Task: estimate the PBE+D3(BJ) result for a sheet of monoclinic Hf2VS4Se2 (space group Cm, monoclinic) (2-layer stack).
Answer: magnetic moment 0.12 μB per atom

Task: estimate the PBE result for the neutral In self-interstitial in B1 indium nitride (32-atom supercell) (remark: doubtful).
Answer: density of states within about 0.4 eV of the Fermi energy 0.164 states/eV per atom

Q: What does r2SCAN give for a sheet of hexagonal boron phosphide (space group P6_3/mmc, hexagonal) (layer count 1)?
A: The valence band maximum below the vacuum level is 5.28 eV.

Task: estimate the r2SCAN+SOC result for the (11-20) surface of hexagonal WSiC2 (space group P6_3mc, hexagonal) (film thickness 4.6 Å).
Answer: electron work function 4.63 eV

Task: estimate the PBEsol result for tetragonal Hf2GeSiO8 (space group I-4, tetragonal).
Answer: G_VRH 100.7 GPa, aggregate Young's modulus Y (VRH) 265.1 GPa, c11 431.1 GPa, c12 193.6 GPa, c13 148.7 GPa and c33 345.7 GPa

Task: estimate the PBEsol result for a neutral missing B atom in w-boron nitride (space group P6_3mc, hexagonal) (36-atom supercell at +1.5% (0001) epitaxial strain).
Answer: mean outward displacement of first-shell atoms from the defect site 0.165 Å and largest displacement of a host atom 0.173 Å

Task: estimate the PBE result for the (11-20) surface of PdCoO2 delafossite (film thickness 7.0 Å).
Answer: density of states within about 0.2 eV of the Fermi energy 0.635 states/eV per atom

Task: estimate the PBE result for the (11-20) surface of TaMoCN (space group P3m1) (8.8 Å film) (remark: doubtful).
Answer: DOS at E_F 0.334 states/eV per atom

Q: What does rev-vdW-DF2 give for a neutral Se vacancy in MoSeTe (space group P-6m2) (24-atom cell, from the pure elements)?
A: The energy of formation is 3.43 eV.

Q: What does PBE give for a neutral missing S atom (site 1 of 2) in monoclinic ordered SiTe0.5S1.5 (space group C2, monoclinic) (36-atom supercell, referenced to the pure elements)?
A: The energy of formation is 2.07 eV.

Q: What does PBE give for the (100) surface of orthorhombic ordered Si0.5Ge0.5 (space group Pnma, orthorhombic) (film thickness: 16.3 Å, termination: H)?
A: The slab thickness between the outermost non-H nuclei is 13.83 Å and the shortest distance between non-H atoms is 2.374 Å.

Task: estimate the PBEsol result for Ag substituting for Re in TiReSi (space group P31m) (1 in 9).
Answer: substitutional energy 1.77 eV

Task: estimate the SCAN result for monoclinic ZrSn3Si4S2O14 (space group Pm, monoclinic) (remark: doubtful: it includes the strain energy of another functional's geometry).
Answer: ΔE_f -2.28 eV per atom

Task: estimate the SevenNet-l3i5 (machine-learned potential) result for the (11-20) surface of Hf2CH (space group R-3m) (6.5 Å film).
Answer: surface formation energy 1.77 J/m^2

Q: What does vdW-DF-C09 give for hcp Li (space group P63/mmc)?
A: The density of states within about 0.4 eV of the Fermi energy is 0.473 states/eV per atom, the orientationally averaged unscreened plasma frequency is 6.554 eV, the bare in-plane plasma frequency ω_p,ab is 6.526 eV, the Drude ħω_p (c-axis component) is 6.612 eV, the product of resistivity and electron mean free path, averaged over directions is 9.604 10⁻¹⁶ Ω m² and the in-plane ρλ product is 9.539 10⁻¹⁶ Ω m².
When Li (Im-3m) is measured, the plasma energy is 6.4 eV (Drude fit to optical data) and the plasma energy is 6.4 eV (by fitting optical data).

Q: What does PBE give for the (11-20) surface of hexagonal SrCuP (space group P6_3/mmc, hexagonal) (film thickness 6.2 Å)?
A: The surface formation energy is 0.93 J/m^2.

Q: What does PBEsol give for W-site Nb in rhombohedral Li2ZrWO6 (space group R3, rhombohedral) (1 in every 4 substituted)?
A: The substitutional energy is 0.65 eV.

Q: What does LDA give for the (110) surface of gamma-TaNO (film thickness 3.7 Å)?
A: The E_vac − E_CBM is 4.29 eV.

Task: estimate the RPBE result for palladium (remark: doubtful).
Answer: density of states within about 0.4 eV of the Fermi energy 1.637 states/eV per atom

Task: estimate the GLLB-SC result for monoclinic ordered SiSe0.5S1.5 (space group C2, monoclinic).
Answer: theoretical bandgap energy 4.88 eV

Q: What does PBE give for tetragonal thallium gallium diselenide (space group I4/mcm, tetragonal)?
A: The theoretical bandgap energy is 0.18 eV.
In the lab, TlGaSe2 (C2/c) shows a band gap of 1.93 eV (indirect).

Task: estimate the PBE result for tetragonal Hf2CN (space group P4/mmm, tetragonal) (remark: doubtful: it includes the strain energy of another functional's geometry).
Answer: E_mix (ref. HfC and HfN, both Fm-3m) -67.29 meV/atom

Task: estimate the r2SCAN+D3(BJ) result for Cd substituting for Ag in hexagonal Ag2O (space group P-3m1) (1 in 18).
Answer: density of states within about 0.4 eV of the Fermi energy 0.490 states/eV per atom

Q: What does HSEsol give for orthorhombic lead fluoride (space group P2_12_12_1, orthorhombic)?
A: The theoretical minimum direct band gap is 5.546 eV.
Experimentally, PbF2 (cubic, Fm-3m) has a band gap of 5.0 eV.